{"formula": "KSnSb", "sg": "R3m", "xc": "PBEsol on HSE06 bands with spin–orbit coupling", "mean mobility of electrons over crystal directions at 300 K [cm²/Vs]": 497.7, "basal-plane electron mobility at 300 K [cm²/Vs]": 617.6, "electron mobility μ_e in the c direction at 300 K [cm²/Vs]": 258.1, "hole mobility at 300 K averaged over x, y and z [cm²/Vs]": 268.3, "μ_h (⊥ c, 300 K) [cm²/Vs]": 155.9, "c-axis hole mobility at 300 K [cm²/Vs]": 493.1}
{"formula": "ordered MnFe₂Al₀.₅In₂.₅", "sg": "I4/mmm", "xc": "MACE-MPA-0 (machine-learned potential)", "mean atomic volume [Å^3/atom]": 16.3}
{"formula": "ZnIrCu₂", "sg": "P4/mmm", "xc": "SevenNet-0 (machine-learned potential)", "lowest zone-center optical phonon frequency (negative if imaginary) [1/cm]": 108.4}
{"formula": "Sn₅CoLa", "sg": "P4/mmm", "xc": "optB86b-vdW", "ΔH_f [eV atom⁻¹]": -0.36}
{"formula": "cubic boron monoarsenide", "xc": "DD-r2SCANH", "calculated direct gap E_g,dir [eV]": 3.993, "expt.": "smallest direct gap 4.12 eV (298 K, ellipsometry)"}
{"formula": "dicobalt nitride", "sg": "Pnnm", "case": "[001], [100] shear strain component = +5.4%", "xc": "vdW-DF-C09", "density of states N(E) averaged over approximately E_F ± 0.2 eV [states/eV per atom]": 0.931, "E(ε) − E(0) [meV atom⁻¹]": 8.835, "shear stress σ_s [GPa]": 5.847}
{"formula": "Cd₂Si₂Bi₃Sb", "sg": "C2", "xc": "PBEsol", "ρ [g cm⁻³]": 6.662, "average distance from each atom to its closest neighbor [Å]": 2.679, "unit-cell edge length a [Å]": 13.83, "cell length b [Å]": 6.493, "unit-cell edge length c [Å]": 6.437, "cell angle beta (conventional cell) [°]": 117.3}
{"formula": "ordered Mg₀.₅Zn₀.₅S₀.₇₅Te₀.₂₅", "sg": "P3m1", "case": "4 GPa", "xc": "HSE06", "unit-cell edge length a [Å]": 3.953, "unit-cell edge length c [Å]": 13.11, "ρ [g cm⁻³]": 3.773, "average distance from each atom to its closest neighbor [Å]": 2.395, "distance from sulfur to the closest atom in its first coordination shell [Å]": 2.310, "maximum first-shell bond length around sulfur [Å]": 2.409}
{"formula": "W6IrAl", "sg": "Pm-3", "xc": "HSE12", "calculated E_gap [eV]": 0.00}
{"formula": "AgYSe₂", "sg": "P2/m", "case": "lattice parameters set to YAgS₂ values", "xc": "HSE06", "calculated E_gap [eV]": 1.94}
{"formula": "Al₃VZr₂", "sg": "R3̄m", "case": "-1.2% uniaxial deformation along [0001]", "xc": "r²SCAN", "lowest zone-center optical phonon frequency (negative if imaginary) [1/cm]": 142.9}
{"formula": "Ca₄As₂HBr", "sg": "R3̄m", "xc": "r²SCAN", "mean atomic volume [Å^3/atom]": 25.5}
{"formula": "SnPo", "sg": "F4̄3m", "xc": "r²SCAN", "ΔH_f [eV atom⁻¹]": 0.13}
{"formula": "AlPtTa", "sg": "I4mm", "xc": "r2SCAN+D3(BJ)", "density of states N(E) averaged over approximately E_F ± 0.2 eV [states/eV per atom]": 0.292, "mean Fermi velocity ⟨v_F⟩ [10⁵ m/s]": 4.490, "polarization-averaged intraband plasma energy [eV]": 3.669, "free-carrier plasma energy in the ab plane [eV]": 3.719, "Drude plasma energy ħω_p along the c axis [eV]": 3.567, "directionally averaged resistivity–mean free path product [10⁻¹⁶ Ω m²]": 20.62}
{"formula": "ilmenite-type zinc metatitanate", "xc": "SOGGA", "ΔH_f [eV atom⁻¹]": -2.43, "expt.": "formation enthalpy -309.1 kcal/mol (298 K)"}
{"formula": "RbAsTe₂", "sg": "R3m", "xc": "AK13", "conduction-band effective mass [m_e]": 0.23}
{"formula": "V₂MoC₂", "sg": "R3̄m", "case": "lattice parameters set to ZrV₂C₂ values", "xc": "r2SCAN+rVV10+SOC", "density of states N(E) averaged over approximately E_F ± 0.2 eV [states/eV per atom]": 0.815}
{"formula": "NaH₂I", "sg": "P2₁/m", "xc": "SevenNet-0+D3(BJ) (machine-learned potential)", "remark": "without LO-TO splitting", "highest Γ-point phonon frequency [1/cm]": 4187}
{"formula": "vanadium(IV) oxide(R)", "case": "-1% uniaxial deformation along [110]", "xc": "PBEsol", "magnetic moment [μ_B/atom]": 0.33}
{"formula": "AuKCsP", "sg": "Ama2", "xc": "HSE06", "remark": "doubtful: it includes the strain energy of another functional's geometry", "ΔH_f [eV atom⁻¹]": -0.47}
{"formula": "molybdenum", "case": "-1% uniaxial deformation along [110]", "xc": "LDA", "density of states N(E) averaged over approximately E_F ± 0.2 eV [states/eV per atom]": 0.624, "mean Fermi velocity ⟨v_F⟩ [10⁵ m/s]": 8.159, "polarization-averaged intraband plasma energy [eV]": 9.116, "directionally averaged resistivity–mean free path product [10⁻¹⁶ Ω m²]": 5.630, "E(ε) − E(0) [meV atom⁻¹]": 1.614, "uniaxial stress (+ tensile, − compressive) [GPa]": -3.188, "expt.": "Mo (Im-3m): product of resistivity and mean free path 6.2 10⁻¹⁶ Ω m² (film, 295 K, by Fuchs' model, Fuchs-Sondheimer fit of resistivity against thickness); unstrained Mo (Im-3m): plasma energy 7.46 eV (Drude fit by eye to infrared optical constants)"}
{"formula": "GaCu₄Y", "sg": "Cmmm", "xc": "r2SCAN+SOC", "density of states N(E) averaged over approximately E_F ± 0.2 eV [states/eV per atom]": 0.445}
{"formula": "ordered BeCd₀.₅Zn₀.₅Se₂", "sg": "P3m1", "xc": "PBEsol", "remark": "doubtful", "static ε_r": 9.3}
{"formula": "magnesium telluride", "sg": "R3̄m", "case": "+1% biaxial strain parallel to (0001)", "xc": "LDA", "E(ε) − E(0) [meV atom⁻¹]": 1.577, "average in-plane stress (tensile positive) [GPa]": 0.801}